Computed values

compound & symmetry & case & expt. & method & result \\
\hline
LuPtSn & P-62m, #189 & - & - & r²SCAN, with independent particles & film extinction coefficient at 193 nm 2.09; film refractive index at 193 nm 1.68; thickness for OD 3 at 193 nm 52 nm \\
Cs₅NiO₄ & P2₁/c, #14 & temperature: 300 & - & Boltzmann equation in r²SCAN+U & average phonon linewidth-to-frequency ratio at 300 K from the Boltzmann transport equation with r2SCAN+U 7.63 %; wave-like tunneling fraction of the lattice thermal conductivity at 300 K from the Boltzmann transport equation with r2SCAN+U 59.14 % \\
Li2AgTaTe4 & P-42m & temperature: 300 & - & Boltzmann equation in the hybrid HSE06 & average lattice thermal conductivity at 300 K from the Boltzmann transport equation (HSE06) 1.73 W m-1 K-1; lattice contribution to the thermal conductivity at 300 K, minimized over direction (Boltzmann equation, HSE06 hybrid functional) 1.25 W m-1 K-1; anisotropy factor κ_lat(max)/κ_lat(min) at T = 300 K from the BTE with the HSE06 hybrid functional 2.14; mean fractional phonon linewidth ⟨Γ/ω⟩ at T = 300 K from HSE06 3.4 %; fractional contribution of the wave-like channel to κ_ph at T = 300 K (BTE, HSE06 force constants) 2.53 % \\
Zr₂GaN & P6₃/mmc, #194 & - & - & G₀W₀@r²SCAN & G0W0 electron lifetime at 2 eV 7.6 fs; G0W0 electron inelastic mean free path at 2 eV 3.3 nm; G0W0 electron inelastic mean free path at 5 eV 0.6 nm; τ_h at 2 eV (G₀W₀) 7.9 fs; hot-hole inelastic mean free path λ_h at 2 eV from one-shot GW 2.2 nm \\
YTaOsPtSb₂ & Pmn2₁, #31 & - & - & r²SCAN & heat of formation -0.78 eV atom⁻¹ \\
CuAlTeSe & I212121 & - & - & r²SCAN+rVV10 & average volume per atom 24.1 Å³ per atom \\
Cu₂ZrTe₂Se & C2/m, #12 & - & - & r²SCAN & net spin moment 0.00 μB/atom \\
Sc₄N₃ & R-3m, #166 & - & - & PBEsol & phonon-limited resistivity along the most conductive direction at 300 K 12.70 micro-ohm cm; ratio of the largest to the smallest principal resistivity 7.23; electron-phonon resistivity at 77 K in the Ziman approximation 0.61 micro-ohm cm; temperature coefficient of the phonon-limited resistivity at 300 K 0.501 % per K; Drude scattering time τ at 300 K 30.3 fs; PBEsol plasma energy 3.01 eV \\
CuAu-type copper indium sulfide & - & - & CuInS2 (I-42d): volume 21.22 Å³/atom (diffraction) & r²SCAN & average volume per atom 21.2 Å³ per atom \\
CaAl₃ & P6₃/mmc, #194 & spin-orbit: if heavy & - & r²SCAN & logarithmic average phonon frequency ω_log in r2SCAN, including any spin-orbit correction 20.8 meV; London magnetic penetration depth of the defect-free crystal (r2SCAN plus any SOC correction) 58 nm; ξ_clean (r²SCAN, incl. spin-orbit coupling correction, if any) 271 nm; spread of the SC gap Δ(k) over the FS (r2SCAN, incl. any SOC correction) 24 %; λ⟨ω²⟩ (r2SCAN, with any SOC correction) 322 meV² \\
LiBiSe₂ & Fd-3m, #227 & - & - & HSE06 & HSE06 Fermi surface complexity factor for electrons 1; effective mass m* of electrons along the axis of smallest mass from the HSE06 hybrid functional 0.78 m_e; HSE06 electron effective mass along the heaviest direction 0.78 m_e; smallest HSE06 direct gap between the first and second conduction bands near the band edge 0.48 eV; assured n-type complexity factor calculated with the HSE06 hybrid functional 1; assured HSE06 electron DOS effective mass 0.76 m_e \\
TbThSe₂ & R-3m, #166 & - & - & isotropic Eliashberg theory in r²SCAN & isotropic Eliashberg T_c (r2SCAN) 3.1 K \\
RbK₃Hg₄Sb₄Te₁₀Se₂ & Pm, #6 & - & - & r²SCAN & heat of formation -0.50 eV atom⁻¹ \\
TlRuI3 & Pnma & (001) surface & - & r²SCAN+rVV10 & surface energy γ 0.26 J/m^2 \\
LaRuIrB2 & F222 & - & - & r²SCAN & volumetric mass density 9.90 g/cc; decomposition energy (negative if stable) -42 meV/atom; cohesion energy 6.71 eV atom⁻¹; total density of states (TDOS) at E_F 0.24 per eV per atom \\
Ba₂SrIr₂O₉(0001) slab & P6₃/mmc, #194 & - & - & r²SCAN & surface energy γ 0.48 J/m^2 \\